{"compound": "orthorhombic osmium tetrachloride", "space_group": "Cmmm", "system": "-1% (001) biaxial strain", "method": "HSE06+D3", "volume [Å³/atom]": 24.8}
{"compound": "orthorhombic AuPdV", "space_group": "Pmmm", "system": "-1% [001] uniaxial strain", "method": "GGA-PBEsol", "volume [Å³/atom]": 14.6}
{"compound": "rhombohedral BiCa2O6Os", "space_group": "R-3", "system": "-3% (0001) biaxial strain", "method": "SevenNet-0 (machine-learned potential)", "volume [Å³/atom]": 13.8}
{"compound": "HfVO4", "space_group": "I41md", "system": "+1% uniaxial strain along [100]", "method": "r²SCAN", "volume [Å³/atom]": 11.2}
{"compound": "monoclinic C6H4S4", "space_group": "P21/c", "system": "P = 6 GPa", "method": "PET-MAD-S 1.6+D3(BJ) (machine-learned potential)", "volume [Å³/atom]": 10.6, "measured": "C6H4S4 (P21/c) at ambient pressure: volume 13.96 Å³/atom (150 K, diffraction)"}
{"compound": "rhombohedral C4Nb2TaW", "space_group": "R3m", "system": "R3m-type order, 10% pairs of dissimilar atoms", "method": "MACE-MPA-0 (machine-learned potential)", "volume [Å³/atom]": 11.1}
{"compound": "Fe2In3", "space_group": "P-3m1", "method": "r²SCAN", "volume [Å³/atom]": 19.2}
{"compound": "tetragonal Fe4PdPt3", "space_group": "P4mm", "method": "PET-OMat-S (machine-learned potential)", "volume [Å³/atom]": 13.9}
{"compound": "ilmenite-type ZnSnO3", "space_group": "R-3", "method": "rigid-ion Morse (force field)", "volume [Å³/atom]": 11.2}
{"compound": "tetragonal Ag3In", "space_group": "I4/mmm", "system": "-0.8% [001] uniaxial strain", "method": "PET-OMAD-S (machine-learned potential)", "volume [Å³/atom]": 17.7, "measured": "unstrained Ag3In (Pm-3m): volume 17.79 Å³/atom (diffraction)"}
{"compound": "rhombohedral NS3Sn", "space_group": "R-3", "system": "-1.2% [11-20] uniaxial strain", "method": "rev-vdW-DF2", "volume [Å³/atom]": 19.9}
{"compound": "orthorhombic ordered K0.2Na0.8Cl", "space_group": "Immm", "method": "r²SCAN", "volume [Å³/atom]": 24.0}